In experiments on InF3 (R-3c), the band gap is 8.2 eV. We ran DFT (r2SCAN) on indium trifluoride (Imma) and found that its theoretical band gap is 5.05 eV.
We ran DFT-PBEsol on Li3Sr2Cl7 (C2/m) and found that its energy of formation is -2.21 eV per atom.
We ran DFT-PBEsol on Ba3TlN (P63/mmc) and found that its volume is 34.0 Å³ per atom.
When ZrNbB2 (Amm2) is calculated with DFT-PBEsol, the logarithmic mean energy of the phonons that couple is 33.7 meV and the product of λ and the phonons' mean square energy is 575 meV².
We ran r²SCAN+rVV10 on CsAgCl2 (I-4m2) and found that its density is 4.35 g/cm³, its energy above competing phases is 31 meV/atom and its cohesive energy is 3.13 eV/atom.
We ran Boltzmann equation in PET-OMat, on a structure that the potential relaxed and DFT didn't on NbRuSb half-Heusler (temperature: 300) and found that its mean lattice thermal conductivity at 300 K by the Boltzmann equation in a learned potential is 20.72 W/(m K), its lattice thermal conductivity in its best direction at 300 K by the Boltzmann equation in a learned potential is 20.72 W/(m K), its lattice thermal conductivity in its worst direction at 300 K by the Boltzmann equation in a learned potential is 20.72 W/(m K), its ratio of the best direction's lattice thermal conductivity to the worst's at 300 K by the Boltzmann equation in a learned potential is 1.00, its mean lattice thermal conductivity with one isotope of each element at 300 K by the Boltzmann equation in a learned potential is 21.31 W/(m K) and its mean width of the phonons, as a share of their frequency, at 300 K by the Boltzmann equation in a learned potential is 0.4 %.
When PbZr(PO4)2 (I-4m2) is calculated with DFT (r2SCAN), the volume is 12.3 Å³ per atom.
When Na2BaSbH (P4/mmm) is calculated with r²SCAN+rVV10, the mean electron mass is 0.41 electron masses.
Experiment gives PtGa (P213) a formation enthalpy of -114.6 kJ/mol (298 K, direct synthesis calorimetry). When PtGa (P63/mmc) is calculated with DFT (r2SCAN), the energy of formation is -0.71 eV per atom.
We ran r²SCAN+rVV10 on KTlTe2 (P-6m2) and found that its theoretical band gap is 0.29 eV.
We ran DFT (r2SCAN) on AcAl2Si2 (P-3m1) and found that its density is 4.87 g/cm³, its cohesive energy is 4.41 eV/atom and its states at Fermi level is 0.344 per eV per atom.
When Ba2CoS3 (Pnma) is calculated with DFT (r2SCAN), the density is 4.50 g/cm³, the energy above competing phases is -2 meV/atom and the cohesive energy is 4.73 eV/atom.
We ran DFT (r2SCAN) on MgCuGe (P4/nmm) and found that its phonon-limited resistivity at 300 K along the best direction in r2SCAN is 7.67 μΩ cm, its ratio of the highest to the lowest resistivity by direction in r2SCAN is 1.77, its phonon-limited resistivity at 77 K by Ziman's formula in r2SCAN is 1.36 μΩ cm, its rise of the phonon-limited resistivity with temperature at 300 K in r2SCAN is 0.36 % per K, its Drude lifetime of the electrons at 300 K in r2SCAN is 15.2 fs and its plasma energy in r2SCAN is 6.00 eV.
We ran DFT-PBEsol on LiRuCuSi (F-43m) and found that its density is 7.22 g/cm³ and its states at Fermi level is 0.37 per eV per atom.
When CaYCo4B4 (P4/mmm) is calculated with DFT (r2SCAN), the volume is 12.1 Å³ per atom.
In experiments on KAlH4 (I41/a), the volume is 15.62 Å³/atom (diffraction). We ran DFT (r2SCAN) on potassium tetrahydroaluminate (P3) and found that its volume is 17.4 Å³ per atom.
When CsPaO3 (Pm-3m) is calculated with DFT (r2SCAN), the volume is 17.4 Å³ per atom.
When LiClF2 (C2) is calculated with DD-r²SCANH, the theoretical band gap is 7.37 eV.
When Rb2(OH)Br (P21/m) is calculated with r²SCAN+rVV10, the density is 3.49 g/cm³, the energy above competing phases is 9 meV/atom and the cohesive energy is 3.32 eV/atom.
We ran DFT (r2SCAN) on Yb3InP (P4/mmm) and found that its volume is 27.8 Å³ per atom.
When Co8S9Cl60 (P2) is calculated with DFT (r2SCAN), the depth of absorption at 30.4 nm by TDDFT is 153.9 nm, the depth of absorption at 58.4 nm by TDDFT is 9.2 nm, the reflectance at 30.4 nm by TDDFT is 0.38 %, the reflectance at 58.4 nm by TDDFT is 11.3 % and the depth of absorption at 30.4 nm over that at 58.4 nm is 16.8.
When In2PoSe2 (R3m) is calculated with hybrid DFT (HSE06), the theoretical band gap is 0.00 eV.
When LaCoBeP2 (I-4m2) is calculated with DFT (r2SCAN), the volume is 15.7 Å³ per atom.
When orthorhombic strontium tin oxide (Pnma) is calculated with the Wannier-Mott model (on r²SCAN's masses and permittivity) (remark: by the Wannier-Mott model), the theoretical binding energy of the exciton that the optical gap counts is 0.27 eV.